{"formula": "tetragonal tin monophosphide", "observed": "SnP (Fm-3m): superconducting temperature = 2.8 K", "xc": "Eliashberg theory (on r2SCAN's linear response, with PBEsol's spin-orbit correction)", "electronic heat capacity coefficient calculated with r2SCAN, after any correction for spin-orbit interaction [mJ/(mol K²)]": 1.58, "superconducting transition temperature from anisotropic Eliashberg theory in r2SCAN, including any correction for spin-orbit coupling [K]": 0.2, "λep": 0.37, "superconducting transition temperature from isotropic Eliashberg theory [K]": 0.2, "clean-limit London penetration depth (r2SCAN, with any spin-orbit correction) [nm]": 31, "r2SCAN superconducting coherence length in the clean limit, including any spin-orbit correction [nm]": 8708}
{"formula": "Y3HgS", "sg": "#62", "xc": "r²SCAN", "net spin moment [μ_B/atom]": 0.0}
{"formula": "Y3Zr2N4", "sg": "#12", "xc": "r²SCAN", "room-temperature resistivity [μΩ cm]": 34}
{"formula": "SrRu2Ge2", "sg": "#139", "xc": "r²SCAN", "mean atomic volume [Å³ per atom]": 19}
{"formula": "chalcopyrite lithium indium ditelluride", "xc": "TASK", "calculated energy difference ΔEg between the smallest direct and fundamental band gaps in TASK [eV]": 0.00}
{"formula": "Si(SeO4)2", "sg": "#15", "xc": "r2SCAN+rVV10", "bulk modulus [GPa]": 24}
{"formula": "Fe5Co4Ge", "sg": "#12", "case": "(110)-oriented surface", "xc": "r²SCAN", "WF [eV]": 4.5}
{"formula": "Fe3Ag", "sg": "#221", "case": "(221)-oriented surface", "xc": "r²SCAN", "surface energy γ [J/m²]": 1.8}
{"formula": "Y6IrCd5", "sg": "#71", "xc": "r²SCAN", "enthalpy of formation [eV/atom]": -0.5}
{"formula": "W3Al2Si4", "sg": "#5", "xc": "r²SCAN", "mean atomic volume [Å³ per atom]": 14}
{"formula": "Al4BiAs3", "sg": "#215", "xc": "r2SCAN+rVV10", "shear modulus μ [GPa]": 39, "Young's modulus of elasticity [GPa]": 97}
{"formula": "LiLu2Te3", "sg": "#71", "xc": "r2SCAN+rVV10", "mean atomic volume [Å³ per atom]": 27}
{"formula": "Y3MgC", "sg": "Pm-3m", "xc": "r²SCAN", "maximum local moment m_max [μB]": 0.22, "volume magnetization μ0M [T]": 0.10, "absolute DOS spin polarization at EF [%]": 55}
{"formula": "ZnAlAsS", "sg": "#160", "xc": "HSE06", "n-type Fermi surface complexity factor Nv*K* from HSE06": 1, "minimum eigenvalue of the electron effective mass tensor at the HSE06 level [m₀]": 0.19, "me* (HSE06, heaviest direction) [m₀]": 0.22, "minimum same-k energy spacing from the lowest conduction band to the next near the conduction band minimum in HSE06 [eV]": 1.35, "assured Fermi surface complexity factor for electrons from HSE06": 1, "assured m*_DOS,e (HSE06) [m₀]": 0.20}
{"formula": "Mg14ZnVO16", "sg": "#123", "xc": "r2SCAN+U", "shear modulus μ [GPa]": 129, "Young's modulus of elasticity [GPa]": 309}
{"formula": "FeCo5", "sg": "#65", "case": "(151)-oriented surface", "xc": "r²SCAN", "surface energy γ [J/m²]": 2.7}